compound & symmetry & case & experimental value & method & volume [Å³/atom] \\
\hline
Fe-Pd-Ni compound FePdNi$_2$ & Pmm2 & - & - & PET-OMat-S (machine-learned potential) & 12.3 \\
hcp Ir & - & at 10 GPa & Ir (Fm-3m) at ambient pressure: volume 14.15 Å³/atom (diffraction) & GFN1-xTB (tight binding) & 14.8 \\